Simulation summary

TaNbSi₂ in R3̄m by DFT (PBE) => electronic density of states near the Fermi level (within about 0.2 eV) 0.638 states/eV per atom, average band velocity magnitude at E_F 4.923 10⁵ m/s
La₂FeAlO₆ in R3̄ by DFT (PBE) => net magnetic moment μ 0.50 μB/atom
CdBe₃F₈ in C2/m by GW (G₀W₀@PBEsol) => computed minimum direct energy gap 8.953 eV
KLaZr2O6 in P4/mmm, on the lattice of KLaTi2O6 by PBEsol+U (remark: without LO-TO splitting) => ω_max(Γ) 1013 cm⁻¹
Mg₆ZnO₇ in R3̄m, -1.2% biaxial strain parallel to (0001) by DFT (PBE) => directionally averaged hole effective mass (harmonic mean) 1.511 mₑ, strain energy per atom 3.542 meV per atom, mean biaxial stress (tension positive) -4.645 GPa
cubic Sr₂ZnMoO₆ by DFT (PBEsol) => V/N 12.3 Å^3/atom; vs expt.: Sr2ZnMoO6 (I4/m): volume = 12.46 Å³/atom (diffraction)
Fe₂CoPd in Pmmm by DFT (PBEsol) => net magnetic moment μ 1.90 μB/atom
hexagonal close-packed lanthanum metal by MACE-MPA-0 (machine-learned potential) => V/N 37.4 Å^3/atom; vs expt.: La (Fm-3m): volume = 37.13 Å³/atom (diffraction)
Al3BN4 in Pm by PBE0 => computed minimum direct energy gap 6.415 eV
zirconium titanate in P4̄m2 by DFT (PBEsol) => a-axis length 3.479 angstrom, c-axis lattice parameter 5.151 angstrom, ρ_calc 5.409 g/cm³, mean NN distance 1.982 angstrom; vs expt.: ZrTiO4 (orthorhombic, Pbcn): density = 5.15 g/cm³ (theoretical density from unit cell)
CaSnCl4 in P4/nmm by rev-vdW-DF2 => electron effective mass m* 0.63 mₑ
YCu2InO4 in C2/m by MACE-MPA-0 (machine-learned potential) => Voigt–Reuss–Hill shear modulus 31.84 GPa, aggregate Young's modulus Y (VRH) 87.34 GPa, Poisson's ratio (Voigt–Reuss–Hill average) 0.371, longitudinal acoustic velocity (polycrystalline average) 5.371 km s⁻¹, shear sound speed (polycrystalline) 2.429 km s⁻¹, Debye characteristic temperature from elastic data 329.3 K
cubic perovskite barium metastannate, uniaxial strain ε = -1% along [001] by rigid-ion Morse (force field) => V/N 14.0 Å^3/atom; vs expt.: unstrained BaSnO3 (Pm-3m): volume = 13.87 Å³/atom (diffraction)
MoCrO₆ in Amm2 by r²SCAN+rVV10 => electron effective mass m* 0.90 mₑ
MgZnO₂ in C2/m, +2% uniaxial deformation along [001], cell otherwise fixed by rigid-ion Morse (force field) => strain energy per atom 3.597 meV per atom, uniaxial tensile stress (negative in compression) 6.077 GPa
HfMoSi in Pnma, +1.5% biaxial strain parallel to (001) by DFT (LDA) (remark: doubtful: the average over energy may be far from the value at the Fermi level itself, and can even change the other way) => electronic density of states near the Fermi level (within about 0.4 eV) 0.439 states/eV per atom
CrWN₂ in Pmm2, uniaxial strain ε = +1% along [010] by DFT (PBE) => electronic density of states near the Fermi level (within about 0.2 eV) 0.656 states/eV per atom, average band velocity magnitude at E_F 3.249 10⁵ m/s, strain energy per atom 1.757 meV per atom, uniaxial tensile stress (negative in compression) 5.803 GPa
HfTiB₂ in Pmc2₁ by PET-MAD-S 1.6 (machine-learned potential) => Voigt–Reuss–Hill shear modulus 153.1 GPa, aggregate Young's modulus Y (VRH) 349.1 GPa, Poisson's ratio (Voigt–Reuss–Hill average) 0.140, longitudinal acoustic velocity (polycrystalline average) 6.476 km s⁻¹, shear sound speed (polycrystalline) 4.189 km s⁻¹, Debye characteristic temperature from elastic data 601.1 K
B2 MgAg in Pm3̄m by EAM (force field) => stiffness matrix element C11 72.97 GPa, stiffness matrix element C12 76.48 GPa, stiffness matrix element C44 50.65 GPa; vs expt.: C11 = 83.8 GPa (beta', single crystal, 300 K), C12 = 56.4 GPa (at 300 K, by ultrasonic pulse-echo, on a single crystal), C44 = 48 GPa (B2, single crystal, 298 K)
PtS in P42/mmc, -2% biaxial strain in the (001) plane by optB88-vdW (remark: doubtful: the gap is so narrow that the bands may be crossed or inverted) => computed minimum direct energy gap 0.087 eV; vs expt.: unstrained PtS (P42/mmc): optical gap = 0.8 eV (300 K, direct)
marcasite FeS2 in Pnnm, +1.6% uniaxial strain along [001], other dimensions held by PET-MAD-S 1.6+D3(BJ) (machine-learned potential) => strain energy per atom 3.264 meV per atom, uniaxial tensile stress (negative in compression) 4.842 GPa
FeNiB in Ima2 by MACE-MPA-0 (machine-learned potential) => V/N 8.9 Å^3/atom
ZrVN₂ in P4/mmm by SevenNet-0 (machine-learned potential) => E_f -1.24 eV per atom
CoPd₂Ni₃ in C2 by DFT (PBEsol) => smallest first-neighbour distance of nickel 2.494 angstrom, longest Ni bond length in the first coordination shell 2.774 angstrom